{"compound": "GaCrTeO6", "space_group": "P42nm, No. 102", "method": "hybrid DFT (HSE06)", "calculated Eg [eV]": 3.6}
{"compound": "LaPO", "space_group": "Cmcm, No. 63", "method": "hybrid DFT (HSE06)", "calculated Eg [eV]": 0.0}
{"compound": "Dy2RhAl4Si2", "space_group": "I4/mmm, No. 139", "method": "DFT (r2SCAN)", "remark": "4f levels left out", "calculated Eg [eV]": 0.0}
{"compound": "ordered Cd0.25Zn0.75Se", "space_group": "P-43m, No. 215", "method": "hybrid DFT (HSE06)", "calculated Eg [eV]": 2.1, "experiment": "Cd0.25Zn0.75Se (alloy, F-43m): band gap 2.46 eV (film, 15 K, photoluminescence)"}
{"compound": "Ag16In15RuTe24Se8", "space_group": "P1, No. 1", "method": "hybrid DFT (HSE06)", "calculated Eg [eV]": 0.8}
{"compound": "Rb3FeS3", "space_group": "Cmce, No. 64", "method": "DFT (r2SCAN)", "calculated Eg [eV]": 1.6}
{"compound": "kesterite-type Ag2ZnGeS4", "method": "DD-r2SCANH with spin-orbit coupling", "calculated Eg [eV]": 2.5, "experiment": "Ag2ZnGeS4 (tetragonal, I-42m): band gap 2.5 eV"}
{"compound": "BaCdPF", "space_group": "P4/nmm, No. 129", "method": "HSE06+D3", "calculated Eg [eV]": 1.9}
{"compound": "In31NbS32", "space_group": "Cm, No. 8", "method": "hybrid DFT (HSE06)", "calculated Eg [eV]": 1.4}
{"compound": "Y7In8GeTe16", "space_group": "R-3m", "method": "DFT (r2SCAN)", "calculated Eg [eV]": 0.0}
{"compound": "α-gallium germanium telluride", "method": "G0W0 with spin-orbit coupling", "calculated Eg [eV]": 1.0}
{"compound": "Lu4SiS3", "space_group": "I4/mmm, No. 139", "method": "r2SCAN+rVV10", "calculated Eg [eV]": 0.0}